DFT results

Q: What does HSE06@PBE give for a sheet of As2Te3 (+1.2% biaxial strain in its plane)?
A: The calculated band gap is 0.85 eV.

Q: What does hybrid DFT (HSE06) give for PdTe₄Zr (P2/m, #10)?
A: The calculated band gap is 0.00 eV.

Task: estimate the BLYP result for CuOSSr (Pmmm, #47).
Answer: calculated band gap 0.00 eV

Q: What does DFT (r2SCAN) give for ordered Sn₀.₅Ge₀.₁Si₀.₄ (Imm2, #44)?
A: The calculated band gap is 0.64 eV.

Task: estimate the HSE06@PBE result for AlAs₆Ga₅ (Cm, #8) (-0.75% (001) biaxial strain).
Answer: calculated band gap 1.13 eV

Q: What does hybrid DFT (HSE06) give for GaAlAsP (I212121)?
A: The calculated band gap is 2.18 eV.

Q: What does DFT-PBE give for LuS₂Tl (R3̄m, #166)?
A: The calculated band gap is 1.20 eV.

Task: estimate the LDA (VWN) result for NbSe₃TeTi (P3m1, #156) (+1.5% (0001) biaxial strain).
Answer: calculated band gap 0.00 eV

Q: What does DFT-PBE give for Sr3NbRu2O9 (Cmmm)?
A: The calculated band gap is 0.00 eV.

Task: estimate the PBE0 result for ordered Sc₀.₅Ga₀.₅N (P3m1, #156).
Answer: calculated band gap 4.10 eV

Q: What does TPSS give for tetragonal tin monoxide ((001)-plane biaxial strain: -2.25%, cell clamped out of plane)?
A: The calculated band gap is 0.00 eV.
When unstrained SnO (P4/nmm) is measured, the band gap is 0.7 eV.

Task: estimate the hybrid DFT (HSE06) result for raspite (PWO).
Answer: calculated band gap 3.62 eV
In the lab, it shows an optical gap of 3.75 eV (6 K, exciton band from reflectance with Kramers-Kronig analysis).

Task: estimate the GW (G0W0@PBE) result for marcasite-type FeSe2 (Pnnm).
Answer: calculated band gap 0.64 eV
Measurements on it find a band gap of 1.0 eV (orthorhombic).

Q: What does HSE06@PBE give for rutile-type zirconium dioxide (-0.75% (001) biaxial strain)?
A: The calculated band gap is 5.63 eV.
In experiments on unstrained ZrO2 (phase not stated), the band gap is 5.8 eV (indirect).

Task: estimate the RPBE result for dicopper tin trisulfide (Cu₂SnS₃) (Cm, #8) (atomic ordering with Imm2 symmetry).
Answer: calculated band gap 0.00 eV

Task: estimate the DFT (LDA) result for Fe₃MnPd₂Pt₂ (Pmmm, #47).
Answer: calculated band gap 0.00 eV